Simulation summary

a Pourbaix diagram (r2SCAN, with tabulated energies of ions and oxides) predicts that TiZnGa2 intermetallic (P4/mmm) (pH: 7) has a Pourbaix decomposition energy at pH 7 and 1.23 V of 5.41 eV per atom, a proportion of atoms other than O and H forming aqueous or gaseous species at 1.23 V and pH 7 of 0.00 % and a volume ratio of oxygen-containing solid products to the parent phase at pH 7 and 1.23 V of 1.7.

a Pourbaix diagram (r2SCAN, with tabulated energies of ions and oxides) gives CaZn intermetallic (Cmcm) (pH: 7) a Pourbaix decomposition energy at pH 7 and 1.23 V of 5.36 eV per atom, a proportion of atoms other than O and H forming aqueous or gaseous species at 1.23 V and pH 7 of 100 % and a volume ratio of oxygen-containing solid products to the parent phase at pH 7 and 1.23 V of 0.0.

a Pourbaix diagram (r2SCAN+rVV10, with tabulated energies of ions and oxides) gives the calcium indium nitride Ca2InN (Cmcm) (pH: 7) a Pourbaix decomposition energy at pH 7 and 1.23 V of 4.42 eV per atom, a proportion of atoms other than O and H forming aqueous or gaseous species at 1.23 V and pH 7 of 75 % and a volume ratio of oxygen-containing solid products to the parent phase at pH 7 and 1.23 V of 0.7.

a Pourbaix diagram (r2SCAN, with tabulated energies of ions and oxides) predicts that Nb5Si3B (P6_3/mcm) (pH: 7) has a Pourbaix decomposition energy at pH 7 and 1.23 V of 8.08 eV per atom, a proportion of atoms other than O and H forming aqueous or gaseous species at 1.23 V and pH 7 of 44 % and a volume ratio of oxygen-containing solid products to the parent phase at pH 7 and 1.23 V of 1.6.

a Pourbaix diagram (r2SCAN, with tabulated energies of ions and oxides) gives Sc4CoRu intermetallic (I422) (pH: 7) a Pourbaix decomposition energy at pH 7 and 1.23 V of 6.91 eV per atom, a proportion of atoms other than O and H forming aqueous or gaseous species at 1.23 V and pH 7 of 0.00 % and a volume ratio of oxygen-containing solid products to the parent phase at pH 7 and 1.23 V of 1.6.

a Pourbaix diagram (r2SCAN, with tabulated energies of ions and oxides) gives Heusler Ni2TaAl (pH: 7) a Pourbaix decomposition energy at pH 7 and 1.23 V of 5.32 eV per atom, a proportion of atoms other than O and H forming aqueous or gaseous species at 1.23 V and pH 7 of 50 % and a volume ratio of oxygen-containing solid products to the parent phase at pH 7 and 1.23 V of 1.1.

a Pourbaix diagram (r2SCAN, with tabulated energies of ions and oxides) predicts that the scandium aluminum oxide Sc3AlO (Pm-3m) (pH: 7) has a Pourbaix decomposition energy at pH 7 and 1.23 V of 5.77 eV per atom, a proportion of atoms other than O and H forming aqueous or gaseous species at 1.23 V and pH 7 of 0.00 % and a volume ratio of oxygen-containing solid products to the parent phase at pH 7 and 1.23 V of 1.6.

a Pourbaix diagram (r2SCAN+rVV10, with tabulated energies of ions and oxides) predicts that In3Se4 (R-3m) (pH: 7) has a Pourbaix decomposition energy at pH 7 and 1.23 V of 3.20 eV per atom, a proportion of atoms other than O and H forming aqueous or gaseous species at 1.23 V and pH 7 of 57 % and a volume ratio of oxygen-containing solid products to the parent phase at pH 7 and 1.23 V of 1.1.

a Pourbaix diagram (r2SCAN, with tabulated energies of ions and oxides) predicts that scheelite-type BaMoO4 (pH: 7) has a Pourbaix decomposition energy at pH 7 and 1.23 V of 0.02 eV per atom, a proportion of atoms other than O and H forming aqueous or gaseous species at 1.23 V and pH 7 of 100 % and a volume ratio of oxygen-containing solid products to the parent phase at pH 7 and 1.23 V of 0.0.

a Pourbaix diagram (r2SCAN, with tabulated energies of ions and oxides) gives Sc2ZrN3 (Immm) (pH: 7) a Pourbaix decomposition energy at pH 7 and 1.23 V of 3.39 eV per atom, a proportion of atoms other than O and H forming aqueous or gaseous species at 1.23 V and pH 7 of 50 % and a volume ratio of oxygen-containing solid products to the parent phase at pH 7 and 1.23 V of 1.4.

a Pourbaix diagram (r2SCAN, with tabulated energies of ions and oxides) predicts that Sc2HfN3 (Immm) (pH: 7) has a Pourbaix decomposition energy at pH 7 and 1.23 V of 3.40 eV per atom, a proportion of atoms other than O and H forming aqueous or gaseous species at 1.23 V and pH 7 of 50 % and a volume ratio of oxygen-containing solid products to the parent phase at pH 7 and 1.23 V of 1.4.

a Pourbaix diagram (r2SCAN, with tabulated energies of ions and oxides) gives AlB2-type MgB2 (pH: 7) a Pourbaix decomposition energy at pH 7 and 1.23 V of 6.52 eV per atom, a proportion of atoms other than O and H forming aqueous or gaseous species at 1.23 V and pH 7 of 100 % and a volume ratio of oxygen-containing solid products to the parent phase at pH 7 and 1.23 V of 0.0.

a Pourbaix diagram (r2SCAN, with tabulated energies of ions and oxides) gives cubic SrVO3 (pH: 7) a Pourbaix decomposition energy at pH 7 and 1.23 V of 0.30 eV per atom, a proportion of atoms other than O and H forming aqueous or gaseous species at 1.23 V and pH 7 of 100 % and a volume ratio of oxygen-containing solid products to the parent phase at pH 7 and 1.23 V of 0.0.

a Pourbaix diagram (r2SCAN, with tabulated energies of ions and oxides) gives CaPdBi2 (P4/nmm) (pH: 7) a Pourbaix decomposition energy at pH 7 and 1.23 V of 2.91 eV per atom, a proportion of atoms other than O and H forming aqueous or gaseous species at 1.23 V and pH 7 of 25 % and a volume ratio of oxygen-containing solid products to the parent phase at pH 7 and 1.23 V of 1.0.

a Pourbaix diagram (r2SCAN, with tabulated energies of ions and oxides) gives Fe5Ni3 intermetallic (P4/mmm) (pH: 7) a Pourbaix decomposition energy at pH 7 and 1.23 V of 3.27 eV per atom, a proportion of atoms other than O and H forming aqueous or gaseous species at 1.23 V and pH 7 of 6 % and a volume ratio of oxygen-containing solid products to the parent phase at pH 7 and 1.23 V of 2.0.

a Pourbaix diagram (r2SCAN, with tabulated energies of ions and oxides) predicts that FePt2 intermetallic (I4/mmm) (pH: 7) has a Pourbaix decomposition energy at pH 7 and 1.23 V of 1.59 eV per atom, a proportion of atoms other than O and H forming aqueous or gaseous species at 1.23 V and pH 7 of 0.00 % and a volume ratio of oxygen-containing solid products to the parent phase at pH 7 and 1.23 V of 2.1.